compound & symmetry & system & functional & remark & result & expt. \\
\hline
orthorhombic Sn₂SbS₂I₃ & Cmcm, no. 63 & - & LDA & - & computed smallest direct gap 0.575 eV & band gap 1.65 eV (orthorhombic) \\
monoclinic Bi₃V₃N₈ & Pm, no. 6 & uniaxial ε_[100] = +2.4%, ε⊥ = 0 & vdW-DF-C09 & - & computed smallest direct gap 0.757 eV & - \\
trigonal Mg₃CdZn₂O₆ & P3m1, no. 156 & uniaxial ε_[11-20] = +1%, ε⊥ = 0 & GGA-PBE & - & mean electron mass 0.28 m_e & - \\
monoclinic PtNi₃SiGe₃ & Pm, no. 6 & -1.6% (001) biaxial strain & GGA-PBEsol & - & lattice constant a 5.275 Å; lattice constant b 3.420 Å; lattice constant c 5.945 Å; density 9.556 g/cm³; mean distance to the nearest neighbour 2.343 Å; shortest distance from Ni to its first shell of neighbours 2.295 Å & - \\
trigonal CaZn₂Sb₂ & P-3m1, no. 164 & 2 GPa & r²SCAN & - & lattice constant a 4.395 Å; lattice constant c 7.357 Å; density 5.591 g/cm³; mean distance to the nearest neighbour 2.767 Å; shortest distance from Sb to its first shell of neighbours 2.668 Å; longest distance from Sb to its first shell of neighbours 2.755 Å & CaZn2Sb2 (P-3m1) at ambient pressure: a = 4.441, c = 7.464 Å (diffraction) \\
orthorhombic Ga₃Al₃P₄As₂ & Pmm2, no. 25 & under uniaxial strain of +1% in the [010] direction & GGA-PBEsol & - & computed band gap 1.27 eV & - \\
monoclinic TiIrO₄ & P2₁/c, no. 14 & under uniaxial strain of -1% in the [001] direction & GGA-PBEsol & - & volume 10.5 Å³/atom & - \\
WC-type molybdenum mononitride & - & - & MACE-MPA-0 (machine-learned potential) & - & volume 9.9 Å³/atom & MoN (P63mc): volume 10.01 Å³/atom (diffraction) \\
Zr2TaNbN4 & Pmm2 & +2% biaxial strain in the (001) plane, other dimensions held & PET-MAD-S 1.6 (machine-learned potential) & - & energy relative to the unstrained cell 16.53 meV/atom; mean in-plane stress, positive in tension 11.43 GPa & - \\
orthorhombic PtNiAl₂ & Pmn2₁, no. 31 & - & GGA-PBEsol & - & lattice constant a 4.122 Å; lattice constant b 5.132 Å; lattice constant c 5.145 Å; density 9.390 g/cm³; mean distance to the nearest neighbour 2.492 Å; shortest distance from Pt to its first shell of neighbours 2.527 Å & - \\
rhombohedral KNiV₃O₉ & R3, no. 146 & - & PBE+U & - & lattice constant a 10.42 Å; lattice constant c 8.190 Å & - \\
tetragonal lead iron tantalate & P4/mmm, no. 123 & - & PET-OMat-S (machine-learned potential) & not the ground state & volume 13.2 Å³/atom & - \\
SnGe & P-3m1 & - & LDA & - & density of states within about 0.2 eV of the Fermi level 0.227 states/eV per atom; mean Fermi velocity 4.603 10⁵ m/s & - \\
orthorhombic GaB₃N₂As₂ & Pmm2, no. 25 & - & rVV10 & - & volume 14.7 Å³/atom & - \\
Tl₄O₃ & - & 2D form, strained -1% along both in-plane axes & vdW-DF-cx & - & electron affinity 3.40 eV & - \\
Ni & Fm-3m & - & GGA-PBE & - & density of states within about 0.2 eV of the Fermi level 1.548 states/eV per atom; mean Fermi velocity 3.024 10⁵ m/s; spin polarisation near the Fermi level -78.38 %; largest spin moment on one atom 0.643 μB & ordered moment 0.6 μB (for Ni, reduced to saturation at 0 K) \\
monoclinic CuIn₄AuSn₄ & C2, no. 5 & +1.5% (001) biaxial strain, out-of-plane dimension fixed & GGA-PBEsol & - & mean in-plane stress, positive in tension 1.815 GPa & - \\
monoclinic TaW₆ & C2/m, no. 12 & -3.6% (001) biaxial strain, out-of-plane dimension fixed & GGA-PBEsol & - & energy relative to the unstrained cell 103.0 meV/atom; mean in-plane stress, positive in tension -31.09 GPa & - \\
hexagonal SiGe & P6₃/mmc, no. 194 & - & PET-MAD-S 1.6 (machine-learned potential) & - & energy relative to the I-4m2 structure 53.56 meV/atom & - \\
monoclinic SnOSe & Cm, no. 8 & - & GGA-PBEsol & doubtful: the gap is so narrow that the bands may be crossed or inverted & computed band gap 0.06 eV & - \\
orthorhombic GaAlBi₂ & Pmc2₁, no. 26 & - & r²SCAN & - & density 6.649 g/cm³; mean distance to the nearest neighbour 2.747 Å; lattice constant a 4.484 Å; lattice constant b 7.756 Å; lattice constant c 7.391 Å; mean distance from the Bi site to its 4 nearest neighbours 2.753 Å & - \\
SnSi7C8 & Cm & +3% shear strain between [001] and [010] & LDA & - & mean electron mass 0.34 m_e & - \\
cubic ThFe₂ & Fd-3m, no. 227 & - & r²SCAN & - & volume 17.4 Å³/atom & ThFe2 (I4/mmm): volume 26.69 Å³/atom (diffraction) \\
NaGaSSe & - & 2D form & MS2 & doubtful & work function 7.60 eV & - \\
monoclinic MnPTe₃ & C2, no. 5 & - & r²SCAN & - & net moment 0.01 μB/atom & - \\
NbP2 & C2/m & - & SevenNet-0 (machine-learned potential) & doubtful: it relaxed to a cell whose proportions differ from the given one's by over 8% & volume 16.2 Å³/atom & - \\
tetragonal CsGaRe₂O₆ & P4/mmm, no. 123 & - & GGA-PBEsol & - & density of states within about 0.2 eV of the Fermi level 0.567 states/eV per atom & - \\
cubic CuAl₃ & Pm-3m, no. 221 & - & revPBE & - & density of states within about 0.2 eV of the Fermi level 0.359 states/eV per atom; mean Fermi velocity 12.09 10⁵ m/s & - \\
trigonal SnGe₁₁ & P3m1, no. 156 & - & GFN1-xTB (tight binding) & - & volume 24.9 Å³/atom & - \\
InGaS₂ & - & 2D form, lattice parameters set to InGaSe₂ values & GGA-PBEsol & - & mean electron mass 0.20 m_e & - \\
antifluorite rubidium telluride & Fm-3m, no. 225 & - & GGA-PBE & - & volume 53.4 Å³/atom & - \\
trigonal NaLi₅P₂ & P3m1, no. 156 & - & GGA-PBEsol & - & volume 15.9 Å³/atom & - \\